Simulation summary

Ag₈In₂Sn (No. 12) was studied in r²SCAN, where its volume equals 18.7 Å³ per atom. Li₂SiTe₃ (No. 9) was studied in HSE, where its volume equals 29.6 Å³ per atom. Cs2AgNbS4 (Fddd) was studied in r2SCAN+rVV10, where its volume equals 31.7 Å³ per atom. Experiment gives Cs2AgNbS4 (Fddd) a volume of 32.21 Å³/atom (diffraction). Ag₃CuTa₈F₄₈ (No. 2) was studied in r2SCAN+D4, where its volume equals 14.3 Å³ per atom. Cs10Mo6N15 (R-3c) was studied in r²SCAN, where its volume equals 23.1 Å³ per atom. Within HSE, double perovskite Sr₂ScNbO₆ (No. 14) is found to have a volume of 13.0 Å³ per atom. Hf₅CuPb₃ (No. 193) was studied in r²SCAN, where its volume equals 21.1 Å³ per atom. Within r2SCAN+rVV10, Tl₂Zn₃F₈ (No. 12) is found to have a volume of 15.9 Å³ per atom. Within r²SCAN, Gd2S3-type Y2O3 (Pnma) is found to have a volume of 12.8 Å³ per atom. As measured, Y2O3 (Ia-3) has a volume of 15.07 Å³/atom (298 K, diffraction). Within LDA, Hf₄N₃ (No. 160) is found to have a volume of 12.7 Å³ per atom. CuIn3P2Te2 (P-4m2) was studied in r²SCAN, where its volume equals 27.9 Å³ per atom. Within r²SCAN, Ti₈C₂N (No. 12) is found to have a volume of 13.9 Å³ per atom. MgPd₅Ag₂ (No. 139) was studied in r²SCAN, where its volume equals 15.6 Å³ per atom. chalcopyrite MgSnP₂ was studied in HSE, where its volume equals 24.9 Å³ per atom. MgGa₅O₈ (No. 216) was studied in r²SCAN, where its volume equals 10.6 Å³ per atom. Within r2SCAN+rVV10, MgIn₂GeN₄ (No. 7) is found to have a volume of 13.4 Å³ per atom.